Crystal, Space group, Case, Theory, Remark, V/N [Å^3/atom], lab value
Al₃As₂Sb, "Imm2, orthorhombic", +4.5% biaxial strain in the (010) plane, SCAN+rVV10, -, 26.4, -
ordered Sn₀.₅Ge₀.₅C, "Cmmm, orthorhombic", -, PBEsol, -, 14.5, -
CdHgZn₂S₄, "P4̄2m, tetragonal", -, PET-MAD-S 1.6 (machine-learned potential), -, 22.5, -
Fr₂KLaI₆, "Fm3̄m, cubic", -, PBE0, -, 55.4, -
MgHfSb, "P4/nmm, tetragonal", -, HSE06, -, 22.7, -
TiZn₃, "P4/mmm, tetragonal", -, HSEsol+SOC, -, 14.5, TiZn3 (Pm-3m): volume 15.20 Å³/atom (diffraction)
Sn₃S₃Se₂Te, "R3, rhombohedral", -, SCAN+rVV10, -, 25.8, -
Sc₆Al₂CN, "Fm3̄m, cubic", -1.2% uniaxial strain along [111], r2SCAN+rVV10, -, 17.5, -
GaAlN2, R3m, -, PET-OMat-S (machine-learned potential), -, 11.2, -
LiO, P42/mnm, -1% biaxial strain in the (001) plane, PBEsol+D3(BJ), doubtful: it relaxed to a cell whose proportions differ from the given one's by over 8%, 9.1, unstrained LiO (P63/mmc): volume 8.37 Å³/atom (diffraction)
ZnHfSb, "P4/nmm, tetragonal", -, r2SCAN+SOC, -, 21.0, -
ScYPt₂, "P4/mmm, tetragonal", -, PET-MAD-S 1.6 (machine-learned potential), -, 19.4, -
YHf₂Al₆, "P6/mmm, hexagonal", -, LDA, -, 17.7, -
ZnAlAsS, "R3m, rhombohedral", -, r2SCAN, -, 21.2, -
WPt₂Ni, "Pmmm, orthorhombic", -, SOGGA, -, 13.8, -
Ca3Ag2Ga, P4/mmm, -, rMS-RPBEl, -, 26.2, -